{"compound": "Fe2Co2Ni5Au3", "space_group": "Cm", "method": "DFT-HSE06", "total magnetic moment per atom [μB/atom]": 1.3}
{"compound": "Sc4TiAs5", "system": "(100) film, about 8 Å thick ({310} on the underlying cubic axes)", "method": "MS0", "DOS within ~0.2 eV of EF [states/eV per atom]": 0.385}
{"compound": "Sr2SbSnP(010)", "space_group": "P21/m", "system": "17.6 Å slab", "method": "HISS", "calculated Eg [eV]": 0.8}
{"compound": "Y9Zn2Ga", "space_group": "Cmmm", "method": "DFT-r2SCAN", "cell volume per atom [Å3/atom]": 28}
{"compound": "alpha-P3N5", "space_group": "C2/c", "system": "Si substituting for N (site 3 of 3), 1 in 30", "method": "DFT-HSE06", "remark": "doubtful: two programs disagree under PBEsol", "ΔE_sub [eV]": 5.5}
{"compound": "Au3Zn2Cu6", "space_group": "C2/m", "method": "DFT-r2SCAN", "DOS within ~0.4 eV of EF [states/eV per atom]": 0.265, "alloy formation enthalpy from the C2/m parent compounds Au3Cu8 and Au3Zn8 [meV/atom]": -40.62}
{"compound": "Co2Cu2Al(001)", "space_group": "I4/mmm", "system": "21.3 Å slab", "method": "DFT-HSE06", "remark": "doubtful: it includes the strain energy of another functional's geometry", "γ_surf [J/m²]": -0.1}
{"compound": "Cd2SSe", "space_group": "P-1", "system": "Cl substituting for S (site 1 of 2), 1 in 9", "method": "DFT-PBEsol", "calculated HOMO-LUMO gap [eV]": 0.000}
{"compound": "Mg2LaPd", "space_group": "Cmcm", "system": "Cd substituting for Mg, 1 in 12", "method": "optB88-vdW", "DOS within ~0.4 eV of EF [states/eV per atom]": 0.559}
{"compound": "Sc2GaAl2N5", "space_group": "R-3m", "method": "AM05", "calculated width of the largest electronic gap close to EF [eV]": 1.077, "calculated HOMO-LUMO gap [eV]": 1.077}
{"compound": "Hf4Ta4Te3Se", "space_group": "I4mm", "method": "r²SCAN-L", "remark": "doubtful: it includes the strain energy of another functional's geometry", "alloy formation enthalpy from the P4/nmm parent compounds HfTaSe and HfTaTe [meV/atom]": 0.731}
{"compound": "BeZn3TeS3", "space_group": "R3m", "method": "DFT-r2SCAN", "longitudinal wave velocity of the polycrystalline aggregate [km/s]": 5.296, "shear sound speed (polycrystalline) [km/s]": 2.922, "Debye temperature from elastic constants [K]": 356.4}
{"compound": "Ta5Pd(110)", "space_group": "P4/mmm", "system": "9.3 Å slab", "method": "PET-OMAD-S (machine-learned potential)", "γ_surf [J/m²]": 2.5}
{"compound": "AlGa2S3", "space_group": "Cm", "method": "r²SCAN+D3(BJ)", "formation energy per atom [eV per atom]": -0.9}
{"compound": "chromium diboride", "space_group": "P63/mmc", "system": "neutral B interstitial, 48 atoms/cell", "method": "r²SCAN+rVV10", "DOS within ~0.4 eV of EF [states/eV per atom]": 0.303}
{"compound": "BaMgAg", "space_group": "Pnma", "system": "Pb on the Mg site, 1 out of 8", "method": "r²SCAN+SOC", "DOS within ~0.4 eV of EF [states/eV per atom]": 0.600}
{"compound": "Zr2TaSnSe8", "system": "sheet", "method": "DFT-r2SCAN", "DOS within ~0.4 eV of EF [states/eV per atom]": 0.219}
{"compound": "Fe7Ir", "space_group": "I4/mmm", "system": "neutral Ir-site vacancy, 32 atoms/cell", "method": "r²SCAN+rVV10", "DOS within ~0.4 eV of EF [states/eV per atom]": 0.683, "spin polarisation of the electronic states near the Fermi level [%]": -50.54, "total magnetization of the cell [Bohr magnetons]": 79.35, "maximum atom-resolved spin moment [Bohr magnetons]": 2.970}
{"compound": "AgIn5Te8", "space_group": "P-42m", "system": "As on the Te site (next to 3 In), 1 out of 16", "method": "DFT-PBEsol", "remark": "doubtful", "calculated width of the largest electronic gap close to EF [eV]": 0.317, "expt.": "undoped AgIn5Te8 (P-42m): band gap 1.11 eV (optical)"}
{"compound": "LiFePb2O6", "space_group": "R3", "system": "neutral Fe vacancy, 40-atom cell, from the pure elements", "method": "DFT-HSE06", "remark": "doubtful: it includes the strain energy of another functional's geometry", "formation enthalpy [eV]": 8.2}
{"compound": "MgCdZn6Se8", "space_group": "P-4m2", "system": "neutral Zn-site vacancy (site 1 of 2), 32 atoms/cell", "method": "DFT-r2SCAN", "average nearest-neighbor outward relaxation at the defect site [angstrom]": -0.074, "largest displacement of a host atom [angstrom]": 0.148}
{"compound": "Th2N2S(11-20)", "space_group": "P-3m1", "system": "8.0 Å slab", "method": "HISS+SOC", "calculated smallest valence-to-conduction band gap at the same k-point [eV]": 2.841}
{"compound": "FrPbBi(010)", "space_group": "Imm2", "system": "7.2 Å slab", "method": "DFT-HSE06", "ionization energy [eV]": 3.5}
{"compound": "Nb2CN", "space_group": "P-6m2", "method": "DFT-PBEsol", "DOS within ~0.4 eV of EF [states/eV per atom]": 0.389}